We ran r²SCAN on Ag2SiO5 [P21] and found that its density is 4.65 g/cm³, its energy above competing phases is 51 meV/atom and its cohesive energy is 4.24 eV/atom.
When TiPd2O6 [Cmmm] is calculated with r2SCANh, the net magnetic moment is 0.00 μB per atom.
When Ru2Co15Lu2 [Cm] is calculated with r²SCAN, the net magnetic moment is 1.48 μB per atom.
When Zr6NS5O21F15 [P1] is calculated with HSE06, the computed band gap is 3.44 eV.
When Ni3Cr3V [P21/m] is calculated with r²SCAN, the density is 7.69 g/cm³, the energy above competing phases is 91 meV/atom, the cohesive energy is 4.19 eV/atom and the states at Fermi level is 0.48 per eV per atom.
We ran G₀W₀@r2SCAN on Rb3Al2NO2F10 [Pmm2] and found that its least direct gap by G0W0 from r2SCAN is 7.56 eV and its excess of the least direct gap over the band gap by G0W0 from r2SCAN is 0.03 eV.
We ran r²SCAN on the (105) surface of Mn2YB2 [I4/mmm] and found that its work function is 3.05 eV.
We ran r²SCAN on AlInSrO4 [P1] and found that its volume is 15.2 Å³ per atom.
We ran r²SCAN on Y13Gd3O24 [P1] and found that its shear modulus is 65 GPa and its Young's modulus is 169 GPa.
When AlTi2N3 [P-3m1] is calculated with r²SCAN, the density is 4.56 g/cm³, the energy above competing phases is 361 meV/atom, the cohesive energy is 6.03 eV/atom and the states at Fermi level is 0.31 per eV per atom.
When the (111) surface of PtPdMn [Pmmm] is calculated with r²SCAN, the surface energy is 1.89 J/m².
When manganese metagermanate [P63/mmc] is calculated with HSE06, the computed least direct gap is 1.56 eV.
We ran r2SCAN+U, by a search for non-collinear orders on CaCu2MnTc4O12 [Immm] and found that its net moment with spins free to turn is 2.51 μB per formula unit.
We ran r²SCAN on Sn2Ti [Fddd] and found that its density is 7.04 g/cm³, its cohesive energy is 3.95 eV/atom and its states at Fermi level is 0.673 per eV per atom.
When MoFe3O6 [R3] is calculated with r2SCAN+U, the volume is 10.7 Å³ per atom.
As measured, MoLa2O6 (I-42m) has a band gap of 3.65 eV (powder, absorption edge from reflection spectrum). When MoLa2O6 [P-3] is calculated with HSE06, the computed least direct gap is 3.73 eV and the computed band gap with spin-orbit coupling is 3.41 eV.
We ran r2SCAN+rVV10 on Sn2Ga2O5 [C2/m] and found that its net magnetic moment is 0.00 μB per atom.
When Ca2C2Te [R-3m] is calculated with r²SCAN, the formation energy is -0.74 eV per atom.
We ran r²SCAN on K2HgSn [Cmcm] and found that its net magnetic moment is 0.00 μB per atom.
We ran r²SCAN on Sn5Si [P1] and found that its formation energy is 0.04 eV per atom.
When CrGe2 [P4/mmm] is calculated with r²SCAN, the bulk modulus is 109 GPa.
When Si2BAs [P-4] is calculated with r²SCAN, the volume is 16.2 Å³ per atom.
We ran rev-vdW-DF2 on Sb2Po2Se [R-3m] and found that its formation energy is -0.13 eV per atom.
Experiment gives Bi2O3 (P21/c) a cohesive energy of 3.61 eV per atom (heats of formation). Experiment gives Bi2O3 (α (bismite), P21/c) a density of 9.371 g/cm³ (298 K, X-ray density). We ran r²SCAN on Bi2O3 [Fd-3m] and found that its density is 8.53 g/cm³, its energy above competing phases is 39 meV/atom and its cohesive energy is 3.83 eV/atom.
When Mo3VMgN6 [P6322] (double counting: fixed, bands: r2scan, kelvin: 600) is calculated with r2SCAN+DMFT at 600 K with a fixed double counting, the magnetic ions' share of the states at the poorer edge of the gap by DMFT, taken as 0 if there is no gap or a wide band sets it is 0.00 %.
We ran HSE06 on technetium trioxide [Pnma] and found that its volume is 14.4 Å³ per atom.
When CoNi2Cu [Fm-3m] is calculated with r²SCAN, the formation energy is 0.09 eV per atom.
We ran r2SCAN+rVV10 on MnNb3P4 [P-6m2] and found that its density is 6.08 g/cm³, its energy above competing phases is 14 meV/atom, its cohesive energy is 5.72 eV/atom and its states at Fermi level is 0.35 per eV per atom.
When NaLi2MnAl3O7 [R3m] is calculated with r2SCAN+U, the computed least direct gap is 2.43 eV.
When the (10-17) surface of K2Sb2Te3 [R-3m] is calculated with r2SCAN+rVV10 (remark: perhaps lowered by a distortion), the surface energy is 0.05 J/m².
We ran r2SCAN+U on CoSrO2 [I-42d] and found that its volume is 14.1 Å³ per atom.
When GaCoSb2 [Cmce] is calculated with r2SCAN+rVV10, the density is 7.90 g/cm³, the energy above competing phases is 245 meV/atom, the cohesive energy is 3.34 eV/atom and the states at Fermi level is 0.56 per eV per atom.